{"compound": "VTaC2", "system": "(100) film, about 13 Å thick", "method": "HSE06", "theoretical VBM–CBM gap [eV]": 0.0}
{"compound": "BaGaSbF", "space_group": "P4/nmm, tetragonal", "system": "(100) face, 9.6 Å film", "method": "r2SCAN", "theoretical VBM–CBM gap [eV]": 0.4}
{"compound": "lanthanum monogermanide", "space_group": "Cmcm, orthorhombic", "system": "(100) face, 9.1 Å film", "method": "HISS", "theoretical VBM–CBM gap [eV]": 0.0, "observed": "bulk LaGe (Pnma): band gap 0 eV (a metal, no gap)"}
{"compound": "Sc3Ru2Al", "space_group": "P4/mmm, tetragonal", "system": "(101) face, 6.1 Å film", "method": "HSE06", "theoretical VBM–CBM gap [eV]": 0.0}
{"compound": "ordered CaCuAs0.5Sb0.5", "space_group": "P-6m2, hexagonal", "system": "(11-20) face, 6.4 Å film", "method": "HSE06", "theoretical VBM–CBM gap [eV]": 1.0}
{"compound": "Pt2Ag3", "system": "(110) thin film, about 9 Å thick ({210} on the underlying cubic axes)", "method": "HSE06", "theoretical VBM–CBM gap [eV]": 0.0}
{"compound": "Ti3Mo2", "space_group": "R-3m, rhombohedral", "system": "(0001) face, 13.7 Å film", "method": "WC", "theoretical VBM–CBM gap [eV]": 0.0}
{"compound": "Ba3Sc2Bi4", "space_group": "C2/m, monoclinic", "method": "HISS", "theoretical VBM–CBM gap [eV]": 0.7}
{"compound": "V3Al", "space_group": "Cmmm, orthorhombic", "system": "(010) face, 8.5 Å film", "method": "HSE06", "theoretical VBM–CBM gap [eV]": 0.0, "observed": "bulk V3Al (A15, Pm-3n): band gap 0 eV (a metal, no gap)"}
{"compound": "Cd2HgZn2Se5", "space_group": "R3m", "system": "(11-20) surface, 8.3 Å film", "method": "HISS", "theoretical VBM–CBM gap [eV]": 2.5}
{"compound": "LaRhGe", "space_group": "P6_3/mmc, hexagonal", "method": "HSE06", "theoretical VBM–CBM gap [eV]": 0.0}
{"compound": "silver tetracyanoborate", "space_group": "P-43m, cubic", "method": "r2SCAN", "theoretical VBM–CBM gap [eV]": 4.5}
{"compound": "FePt4", "space_group": "I4/m, tetragonal", "system": "(100) face, 6.1 Å film", "method": "PBEsol", "theoretical VBM–CBM gap [eV]": 0.0}
{"compound": "ordered SrGaTa0.5Nb0.5O5", "space_group": "P-1, triclinic", "method": "HSE06", "theoretical VBM–CBM gap [eV]": 4.9}
{"compound": "ordered NaInAs0.25P0.75", "space_group": "P1, triclinic", "method": "LDA", "theoretical VBM–CBM gap [eV]": 0.3}
{"compound": "Zn5Te2SSe2", "space_group": "P1", "method": "GW (G₀W₀@PBEsol)", "theoretical VBM–CBM gap [eV]": 2.4}
{"compound": "calcium dichloride", "system": "(101) thin film, about 14 Å thick", "method": "GW (G₀W₀@r²SCAN)", "remark": "doubtful", "theoretical VBM–CBM gap [eV]": 8.7}
{"compound": "ZnAl2SiN4", "space_group": "I-42m", "method": "HSE06", "theoretical VBM–CBM gap [eV]": 4.5}
{"compound": "SrAg2GeS4", "space_group": "I222", "system": "(001) surface, 11.4 Å film", "method": "r²SCAN+SOC", "theoretical VBM–CBM gap [eV]": 1.5, "observed": "bulk SrAg2GeS4 (tetragonal Ag2BaGeS4 type, I-42m): band gap 1.73 eV (powder, diffuse reflectance)"}
{"compound": "Rb2Se5", "space_group": "C2/m, monoclinic", "system": "(010) face, 8.5 Å film", "method": "HSE12", "theoretical VBM–CBM gap [eV]": 2.1}
{"compound": "MnFe3Co", "space_group": "Imm2, orthorhombic", "method": "HISS", "theoretical VBM–CBM gap [eV]": 0.0}
{"compound": "KCdBiCl6", "space_group": "P312, trigonal", "system": "(11-20) face, 13.8 Å film", "method": "HSE06", "theoretical VBM–CBM gap [eV]": 4.7}
{"compound": "RbLiCdSe2", "space_group": "I-4m2", "method": "HSE06", "theoretical VBM–CBM gap [eV]": 2.5}
{"compound": "NaLuSe2", "space_group": "R-3m, rhombohedral", "method": "TASK", "theoretical VBM–CBM gap [eV]": 3.2}